First-principles data

## MgZnO2 (P-4m2), -1.5% biaxial strain in the (001) plane
PBE+U+D3(BJ) results
calculated band-gap energy: 2.17 eV
measured: MgZnO2 (alloy, P63mc): band gap = 4.5 eV (film)

## LaYCuS4 (No. 107)
DFT (PBEsol) results
calculated band-gap energy: 0.00 eV

## W3MoSe8 (No. 25), at 1.5 GPa
PBE+D3(BJ) results
calculated band-gap energy: 0.72 eV

## half-Heusler TiCoSb (F-43m), +1.2% uniaxial strain along [110]
DFT (LDA) results
calculated band-gap energy: 1.09 eV